{"compound": "ferroelectric lithium niobate", "space_group": "R3c, no. 161", "system": "ε_biax = -1% in the (10-10) plane", "lab value": "unstrained LiNbO3 (R3c): volume = 10.61 Å³/atom (293 K, diffraction)", "method": "DFT-LDA", "V/N [A^3/atom]": 10.1}
{"compound": "SnPSe₃", "space_group": "P2₁/c, no. 14", "method": "DFT (PBE)", "E_form [eV atom⁻¹]": -0.25}